First-principles data

With r2SCAN meta-GGA, we obtain for intermetallic MnCo7 (space group Im-3m) a magnetic moment of 2.1 Bohr magnetons per atom. With r2SCAN meta-GGA, we obtain for DyCu2BS4 (space group P3121) a density of 5.28 g/cc and a formation energy ΔE_cp relative to the most competing phases of 47 meV per atom. With r2SCAN meta-GGA, we obtain for intermetallic RbAg2Au3 (010) (space group Cmmm) a work function of 2.8 eV. With r2SCAN meta-GGA, we obtain for B2 WMo a spin polarization of the current (negative for minority spin) of 0.00 %, a lowest plasma frequency ω_p along any direction of 7.28 eV, a ħω_p (largest principal component) of 7.28 eV, a ρλ product of 7.7 10⁻¹⁶ Ω m², a ρ × λ (best axis) of 7.7 10⁻¹⁶ Ω m² and a ρλ along the worst axis of 7.7 10⁻¹⁶ Ω m². Calculations on intermetallic CaAg7Al5 (space group Imm2) with r²SCAN+rVV10 yield a heat of formation of -0.2 eV atom⁻¹. Calculations on Sr2GaIrAsO3 (space group P4/nmm) with DFT (PBEsol) yield a magnetic moment of 0.0 Bohr magnetons per atom. Calculations on Cs5SiBiAs2 (space group Pnma) (temperature: 300) with Boltzmann equation in PET-MAD, on a structure that the potential relaxed and DFT didn't yield an average phonon thermal conductivity at 300 K from Boltzmann transport with an ML potential of 0.28 W/mK, a maximum directional lattice thermal conductivity κ_lat at T = 300 K (BTE with MLIP force constants) of 0.35 W/mK, a LTC in the most thermally resistive direction at 300 K from the phonon Boltzmann equation with MLIP force constants of 0.24 W/mK, a κ_L anisotropy (max/min) at 300 K from the phonon BTE with an ML potential of 1.42, an average lattice thermal conductivity without isotope scattering at 300 K from the Boltzmann transport equation with a machine-learned interatomic potential of 0.28 W/mK and a phonon ⟨Γ/ω⟩ at 300 K (MLIP, BTE) of 4.23 %. With HSE06 with spin-orbit coupling, on the junction's k-mesh, we obtain for Ag2MgSiSe4 (space group I-4) (donors: 10, acceptors: 10, bias: 0.3) a calculated band gap of the junction material with spin-orbit coupling of 2.15 eV. Calculations on VS3 (space group P1) with r2SCAN meta-GGA yield an atomic volume of 22 Å3/atom. With r2SCAN meta-GGA, we obtain for Ti2CN (space group P4/mmm) a bulk modulus of 282 GPa. With r2SCAN meta-GGA, we obtain for Ti3GaC4 (titanium gallium carbide) (space group Pm-3m) a bulk modulus of 238 GPa. With r2SCAN meta-GGA, we obtain for the (0001) facet of KIrO2 (potassium iridium oxide) (space group P63/mmc) (remark: may be polar) a surface energy σ of 1.8 J/m². With r2SCAN meta-GGA, we obtain for Pb2Sn2Sb2Te (space group R-3m) a density of 7.56 g/cc, a formation energy ΔE_cp relative to the most competing phases of 22 meV per atom and an electronic density of states at the Fermi level N(E_F) of 0.14 per eV per atom. Calculations on Ni3Ge (nickel germanide) (space group Pmmn) (spin-orbit: if heavy) with r2SCAN meta-GGA yield a ρ_ph(300 K) along the best-conducting direction (r2SCAN, SOC-corrected where applicable) of 7.93 micro-ohm cm, a ratio of worst-direction to best-direction resistivity in r2SCAN, after any SOC correction of 1.42, a phonon-limited resistivity at 77 K from the Ziman formula (r2SCAN, including any spin-orbit correction) of 1.29 micro-ohm cm, a phonon-limited TCR at 300 K (r2SCAN, including any SOC correction) of 0.369 % per K, a Drude relaxation time at 300 K of 24.6 fs and a ħω_p (r²SCAN) of 4.64 eV. With HSE06 hybrid DFT, we obtain for PbGd2S4 (space group I-42d) (wavelength: 193) a n(193 nm, HSE06) of 2.01 and a birefringence Δn (λ = 193 nm, HSE06 bands) of 0.198. With TASK, we obtain for Sc4C3 (space group I-43d) a calculated difference between the minimum direct gap and the fundamental gap with the TASK functional of 0.00 eV. Calculations on NaCu2VO4 (sodium copper vanadium oxide) (space group I-42m) (temperature: 300) with Boltzmann equation in PET-MAD, on a structure that the potential relaxed and DFT didn't yield a phonon ⟨Γ/ω⟩ at 300 K (MLIP, BTE) of 14.23 %. With r²SCAN+rVV10, we obtain for ZnBe2Te3 (zinc beryllium telluride) (space group P3m1) (temperature: 300) a lattice thermal conductivity along the c axis at 300 K (BTE, r2SCAN) of 17.36 W/mK. With HSE06 hybrid DFT, we obtain for 3R-CuInO2 a calculated minimum direct band gap of 2.65 eV, a density of 6.37 g/cc and a formation energy ΔE_cp relative to the most competing phases of -9 meV per atom. With DD-r²SCANH with spin-orbit coupling, we obtain for Cu2AuTaTe4 (copper gold tantalum telluride) (space group Pma2) a calculated band gap E_g of 1.5 eV. With HSE06 hybrid DFT, we obtain for Sr3Ta2O8 (strontium tantalum oxide) (space group C2/c) an atomic volume of 15 Å3/atom. Calculations on Bi2SeS2 (space group Pnma) (gap: own, wavelength: 365, period: 100, width: 30, height: 150) with r²SCAN, with independent particles yield a film refractive index at 365 nm of 3.82 and a k_film(365 nm) of 3.02. Calculations on HgIn2S4 (mercury indium sulfide) (space group I-4) with r²SCAN+rVV10 yield a calculated band gap E_g of 1.5 eV. In the lab, HgIn2S4 (Fd-3m) shows a band gap of 1.64 eV (300 K, optical transmission). Calculations on Zr2Mo2C3 (zirconium molybdenum carbide) (space group C2/m) with r2SCAN meta-GGA yield a density of 7.40 g/cc, a formation energy ΔE_cp relative to the most competing phases of 6 meV per atom, a cohesive energy of 7.12 eV atom⁻¹ and an electronic density of states at the Fermi level N(E_F) of 0.43 per eV per atom. Calculations on the (211) surface of Au3Hg (space group Pm-3m) with r2SCAN meta-GGA yield a work function of 4.6 eV. With r²SCAN+rVV10, we obtain for Te3Se3 (31-1) (space group Cm) a surface energy σ of 0.1 J/m². Calculations on TlCu3S2 (thallium copper sulfide) (space group P21/c) with AMSET without the carriers' screening of phonons (r²SCAN's bands fitted to HSE06's, with spin-orbit coupling) yield a Fröhlich scattering fraction for holes in the impurity-free crystal at 900 K of 97 %, a thermoelectric power factor (PF) anisotropy ratio, best/worst axis, with hole doping optimized for the best axis (AMSET, T = 900 K) of 15.6, a p-type PF_max (AMSET, best axis, 900 K) of 15.2 μW/(cm K²), a p-type conductivity at p = 10¹⁹ cm⁻³ and 900 K (AMSET) of 3 S/cm and a μ_h (p = 10¹⁹ cm⁻³, 900 K, AMSET) of 2 cm²/Vs. With a learned potential, Reuss's bound at 300 K, on a structure that the potential relaxed and DFT didn't, we obtain for Sc2GaS4 (scandium gallium sulfide) (space group R-3m) a MLIP-predicted bulk modulus (Reuss average) at 300 K of 39.0 GPa. With r2SCAN meta-GGA, we obtain for Ag2Cd2GaAsSe6 (space group Cm) a heat of formation of -0.4 eV atom⁻¹. With r2SCAN meta-GGA, we obtain for CsZnGaTe3 (cesium zinc gallium telluride) (space group C2/c) (temperature: 300) a lattice thermal conductivity along the c axis at 300 K (BTE, r2SCAN) of 0.26 W/mK. With Boltzmann equation in PET-MAD, on a structure that the potential relaxed and DFT didn't, we obtain for CdZnSb2 (cadmium zinc antimonide) (space group Pca21) (temperature: 300) a MLIP-BTE fraction of phonon thermal conductivity arising from intermode tunneling at 300 K of 24.61 %, a 4-phonon scattering normalised by total scattering for heat-transporting modes at 300 K (phonon Boltzmann equation, MLFF) of 21.6 %, a κ-weighted median phonon MFP (MLIP, BTE, 300 K) of 19.3 nm, a BTE-calculated a-axis lattice thermal conductivity κ_L at T = 300 K using a machine learning potential (MLP) of 0.67 W/mK, a b-axis lattice thermal conductivity at 300 K (machine-learned interatomic potential, phonon BTE) of 0.50 W/mK and a lattice thermal conductivity along [001] at 300 K obtained by solving the BTE with MLIP force constants of 0.66 W/mK. With r2SCAN meta-GGA, we obtain for Mg6Zn2NiO9 (magnesium zinc nickel oxide) (space group P-3m1) a magnetic moment of 0.0 Bohr magnetons per atom.